Compound	Symmetry	System	Theory	Remark	Result	experiment
Mg2SiGeO6	C2/m	-	DD-r2SCANH	-	computed lowest direct bandgap 7.344 eV	-
SrHfPt	P4/nmm	-	LAK	-	computed VBM–CBM gap 0.00 eV	-
BN	F-43m	+3.6% uniaxial strain along [111], other dimensions held	DD-RSH-CAM	-	computed lowest direct bandgap 10.51 eV	BN (hexagonal (h-BN), P63/mmc): smallest direct gap = 6.4 eV (film, 300 K, photocurrent spectroscopy)
orthorhombic ZnGeN2	Pna21	-2% uniaxial strain along [100]	DFT (r2SCAN)	-	lowest zone-center optical phonon frequency (negative if imaginary) 130.8 cm^-1; average high-frequency dielectric constant 5.492; zero-frequency electronic refractive index (directional average) 2.343	ZnGeN2 (Pna21): refractive index = 2.34 (film, at 632.8 nm, in the basal plane, TM guided mode, assumed to be n_y)
PdAg	P-6m2	-	hybrid DFT (HSE06)	doubtful: it includes the strain energy of another functional's geometry	relative energy E_rel vs. the CuPt-type polymorph 12.94 meV/atom	-
Sr2TaNO3	Cmcm	-	GW (G₀W₀@r2SCAN)	-	computed VBM–CBM gap 2.10 eV	-
Mg3HfZr2Ni6	Immm	-	PET-OMat-S (machine-learned potential)	-	arithmetic mean of the Voigt and Reuss shear moduli 49.11 GPa; Young's modulus (Voigt–Reuss–Hill average) 129.8 GPa; highest Gamma-point phonon wavenumber of the calculated cell 295.6 cm^-1; ΔE_mix vs. Fm-3m MgZrNi2 and Fm-3m MgHfNi2 0.212 meV/atom; νH 0.321; longitudinal wave speed cL in a polycrystal 5.086 km/s	-
YRhCuZn	F-43m	-	WC	-	computed VBM–CBM gap 0.00 eV	-